Simulation summary

Task: estimate the PBEsol result for HfN3Ta2 in #187 (fixed Ta2NbN3 cell).
Answer: density of states within about 0.4 eV of the Fermi level 0.317 states/eV per atom

Q: What does GW (G0W0@PBE) give for AlIn2Sb3 in #156?
A: The calculated smallest direct gap is 0.745 eV.

Task: estimate the SevenNet-l3i5 (machine-learned potential) result for GeO3Zn in #8.
Answer: formation energy -1.4 eV/atom

Task: estimate the MACE-MPA-0 (machine-learned potential) result for O6PbSn2Sr in #123 (remark: without LO-TO splitting).
Answer: highest zone-center phonon 705 cm-1

Q: What does PBE+D3(BJ) give for MoReSe4 in P-6m2?
A: The formation energy is -0.4 eV/atom.

Task: estimate the MACE-MPA-0 (machine-learned potential) result for O6SnSr2Ti in #225.
Answer: volume 13 Å³/atom

Q: What does r2SCAN give for a sheet of C (+1.6% biaxial strain in its plane) (remark: doubtful)?
A: The work function is 4.4 eV.

Task: estimate the PET-OMat-S+D3(BJ) (machine-learned potential) result for Ga3InSe3Te in #156.
Answer: elastic constant C44 8.72 GPa and Poisson's ratio (Hill average) 0.273

Q: What does PBE give for SrSnO3 in Cmcm?
A: The calculated band gap is 2.5 eV.
When SrSnO3 (Pnma) is measured, the optical gap is 3.88 eV (298 K, direct allowed, undoped sample, UV-visible absorption).

Q: What does rev-vdW-DF2 give for Ge2SbAlSe5 in P3m1 (+1.6% biaxial strain in the (0001) plane)?
A: The lattice constant a is 3.972 Å, the lattice constant c is 15.66 Å, the density is 5.347 g/cm³, the mean distance to the nearest neighbour is 2.730 Å, the shortest distance from Ge to its first shell of neighbours is 2.763 Å and the longest distance from Ge to its first shell of neighbours is 2.874 Å.

Q: What does SevenNet-l3i5 (machine-learned potential) give for willemite-II N4Si3 (at 4 GPa)?
A: The volume is 10 Å³/atom.
In the lab, N4Si3 (P63/m) at ambient pressure shows a volume of 10.40 Å³/atom (295 K, diffraction).

Q: What does HSE06 give for GeN4Sn2 in #6?
A: The calculated smallest direct gap is 1.765 eV.

Q: What does PBEsol give for wurtzite AlSb in P63mc (+2.4% biaxial strain in the (0001) plane, other dimensions held) (remark: doubtful)?
A: The mean electronic relative permittivity is 12.25 and the long-wavelength refractive index (mean over directions) is 3.500.
As measured, unstrained AlSb (cubic, F-43m) has an electronic permittivity of 10.24 and a refractive index of 3.2 (at 5000 nm).

Q: What does GFN1-xTB (tight binding) give for a sheet of WMoS4 (+2% biaxial strain in its plane)?
A: The energy relative to the unstrained cell is 8.981 meV/atom and the mean in-plane stress, positive in tension is 2.279 N/m.

Q: What does r2SCAN+D4 give for AlGaSb2 in #115?
A: The lowest optical phonon at the zone centre (negative if imaginary) is 72.95 cm⁻¹.

Q: What does LDA give for Al4CoNiPt2 in #6 (remark: doubtful: it includes the strain energy of another functional's geometry)?
A: The formation energy is -0.8 eV/atom.

Task: estimate the r2SCANh result for CuMnO2 in P-1 (at 4.5 GPa).
Answer: largest spin moment on one atom 3.735 μB
As measured, CuMnO2 (triclinic low-temperature crednerite (C-1 setting), P-1) at ambient pressure has an ordered moment of 3.03 μB (for Mn, 4 K, neutron powder diffraction).

Task: estimate the PBEsol result for Al4N5Y in #87.
Answer: electron effective mass 0.39 m_e

Task: estimate the PBEsol result for Li2TaNbO6 in R-3 (+0.5% uniaxial strain along [11-20]).
Answer: mean transverse strain -0.108 %

Task: estimate the MACE-MPA-0 (machine-learned potential) result for B6Co21Mn2 in #225.
Answer: volume 10 Å³/atom

Task: estimate the HSE06 result for a 2D slab of Te2V.
Answer: largest spin moment on one atom 1.776 μB

Q: What does PBEsol give for CuNi2O4 in #227 (biaxial ε_∥ = -0.8%, (001) plane) (remark: doubtful)?
A: The density of states within about 0.4 eV of the Fermi level is 0.559 states/eV per atom, the spin polarisation near the Fermi level is 34.66 % and the mean in-plane stress, positive in tension is -1.002 GPa.

Task: estimate the LDA result for AgSe3Tl5 in #189 (remark: doubtful: it includes the strain energy of another functional's geometry).
Answer: formation energy 0.0 eV/atom

Task: estimate the PBE result for Mg2AsI in R3m.
Answer: density 3.140 g/cm³, mean distance to the nearest neighbour 2.632 Å, lattice constant a 4.461 Å, lattice constant c 23.05 Å and mean distance from the I site to its 4 nearest neighbours 3.120 Å

Task: estimate the PET-OMat-S (machine-learned potential) result for SnGe2Si7 in R3m.
Answer: shear modulus (Hill average) 50.23 GPa, Young's modulus (Hill average) 122.5 GPa, elastic constant C11 146.3 GPa, elastic constant C12 38.21 GPa, elastic constant C13 32.04 GPa and elastic constant C33 158.5 GPa

Q: What does r2SCAN+rVV10 give for HfTe2 in #164?
A: The density of states within about 0.2 eV of the Fermi level is 0.145 states/eV per atom.

Q: What does PBE give for HgLaNiSi in #65?
A: The density of states within about 0.2 eV of the Fermi level is 0.677 states/eV per atom.

Task: estimate the MACE-MPA-0 (machine-learned potential) result for NbO4Y in #26.
Answer: volume 13 Å³/atom
Experiment gives NbO4Y (C2/c) a volume of 12.36 Å³/atom (diffraction).

Task: estimate the PBE+D4 result for AuCl2I2Sb in #156 (at 3 GPa).
Answer: volume 27 Å³/atom

Q: What does PBE give for CHf2N3Ti2 in #160 (biaxial ε_∥ = +1%, (0001) plane)?
A: The lattice constant a is 3.175 Å, the lattice constant c is 30.39 Å, the density is 9.515 g/cm³, the mean distance to the nearest neighbour is 2.209 Å, the shortest distance from C to its first shell of neighbours is 2.180 Å and the longest distance from C to its first shell of neighbours is 2.264 Å.

Task: estimate the optB88-vdW result for MoReS4 in #187 (at 1 GPa).
Answer: density of states within about 0.2 eV of the Fermi level 0.643 states/eV per atom

Task: estimate the PET-OMat-S (machine-learned potential) result for HgPb4S4Se in #8.
Answer: lowest optical phonon at the zone centre (negative if imaginary) 28.45 cm⁻¹